DFT results

When rhombohedral zirconium tantalum selenide Zr$_2$TaSe$_6$ in R$\bar{3}$, rhombohedral is calculated with rVV10 (remark: without LO-TO splitting), the highest phonon wavenumber at q = 0 (without LO–TO splitting) is 247 cm-1. When tetragonal intermetallic CoPd$_4$Al$_5$ in P4/mmm, tetragonal is calculated with DFT (PBEsol) (remark: without LO-TO splitting), the highest phonon wavenumber at q = 0 (without LO–TO splitting) is 374 cm-1. When tetragonal intermetallic SrMgZn in P4/nmm, tetragonal is calculated with MACE-MPA-0 (machine-learned potential) (remark: without LO-TO splitting), the highest phonon wavenumber at q = 0 (without LO–TO splitting) is 203 cm-1. When K2SiH6 in P-3m1 is calculated with DFT (PBEsol) (remark: without LO-TO splitting), the highest phonon wavenumber at q = 0 (without LO–TO splitting) is 1756 cm-1. In the lab, K2SiH6 (Fm-3m) shows a highest zone-centre phonon of 1739 cm⁻¹ (powder, Raman). We ran DFT (PBEsol) on monoclinic SnHgAg$_2$S$_3$Te in Cm, monoclinic (remark: without LO-TO splitting) and found that its highest phonon wavenumber at q = 0 (without LO–TO splitting) is 321 cm-1. When Mg3BN3 in P4/mmm is calculated with PET-MAD-S 1.6 (machine-learned potential) (remark: without LO-TO splitting), the highest phonon wavenumber at q = 0 (without LO–TO splitting) is 1749 cm-1. We ran SevenNet-0 (machine-learned potential) on trigonal intermetallic Co$_2$NiGa$_3$ in P$\bar{3}$m1, trigonal (remark: without LO-TO splitting) and found that its highest phonon wavenumber at q = 0 (without LO–TO splitting) is 231 cm-1. When Mg4GaSn in P4/mmm is calculated with SevenNet-l3i5 (machine-learned potential) (remark: without LO-TO splitting), the highest phonon wavenumber at q = 0 (without LO–TO splitting) is 216 cm-1. When monoclinic SrGeN$_2$ in P2$_1$/c, monoclinic is calculated with DFT (PBEsol) (remark: without LO-TO splitting), the highest phonon wavenumber at q = 0 (without LO–TO splitting) is 828 cm-1. We ran DFT (PBEsol) on Sn4S5 in I4/m (remark: without LO-TO splitting) and found that its highest phonon wavenumber at q = 0 (without LO–TO splitting) is 200 cm-1. We ran rVV10 on tetragonal VSiTe in P4/nmm, tetragonal (remark: without LO-TO splitting) and found that its highest phonon wavenumber at q = 0 (without LO–TO splitting) is 418 cm-1. When Fe4GaAl5 in P4/mmm is calculated with DFT (PBEsol) (remark: without LO-TO splitting), the highest phonon wavenumber at q = 0 (without LO–TO splitting) is 389 cm-1. When monoclinic PtSnS$_2$Se$_2$ in Cm, monoclinic is calculated with PET-MAD-S 1.6+D3(BJ) (machine-learned potential) (remark: without LO-TO splitting), the highest phonon wavenumber at q = 0 (without LO–TO splitting) is 307 cm-1. When TaPd8 in I4/mmm is calculated with EAM (force field) (remark: without LO-TO splitting), the highest phonon wavenumber at q = 0 (without LO–TO splitting) is 182 cm-1. When tetragonal intermetallic Mo$_4$Cr in I4/m, tetragonal is calculated with PET-OMat-S (machine-learned potential) (remark: without LO-TO splitting), the highest phonon wavenumber at q = 0 (without LO–TO splitting) is 266 cm-1. When hexagonal intermetallic Mg$_3$La$_3$Pd$_2$In in P$\bar{6}$2m, hexagonal is calculated with DFT (PBEsol) (remark: without LO-TO splitting), the highest phonon wavenumber at q = 0 (without LO–TO splitting) is 260 cm-1. We ran DFT (PBEsol) on trigonal Al$_2$BP$_2$As in P3m1, trigonal (remark: without LO-TO splitting) and found that its highest phonon wavenumber at q = 0 (without LO–TO splitting) is 694 cm-1. When tetragonal titanium rhodium nickel boride Ti$_2$Rh$_4$Ni$_2$B in I4/mmm, tetragonal is calculated with PET-OMat-S (machine-learned potential) (remark: without LO-TO splitting), the highest phonon wavenumber at q = 0 (without LO–TO splitting) is 659 cm-1. We ran PET-OMat-S (machine-learned potential) on Fe3Ni2 in Pmna (remark: without LO-TO splitting) and found that its highest phonon wavenumber at q = 0 (without LO–TO splitting) is 311 cm-1. We ran DFT (PBEsol) on hexagonal Mo$_2$CSi in P$\bar{6}$m2, hexagonal (remark: without LO-TO splitting) and found that its highest phonon wavenumber at q = 0 (without LO–TO splitting) is 608 cm-1. When tetragonal intermetallic LaScPd$_2$ in P4/mmm, tetragonal is calculated with MACE-MPA-0 (machine-learned potential) (remark: without LO-TO splitting), the highest phonon wavenumber at q = 0 (without LO–TO splitting) is 166 cm-1. We ran MEAM (force field) on Co3Cu2 in R-3m (remark: without LO-TO splitting) and found that its highest phonon wavenumber at q = 0 (without LO–TO splitting) is 256 cm-1. We ran Stillinger-Weber (force field) on monoclinic cadmium mercury sulfide CdHg$_2$S$_3$ in Cc, monoclinic (remark: without LO-TO splitting) and found that its highest phonon wavenumber at q = 0 (without LO–TO splitting) is 362 cm-1. We ran DFT (PBEsol) on monoclinic iron bismuth tin oxide FeBi$_2$SnO$_6$ in P2$_1$/c, monoclinic (remark: without LO-TO splitting) and found that its highest phonon wavenumber at q = 0 (without LO–TO splitting) is 534 cm-1.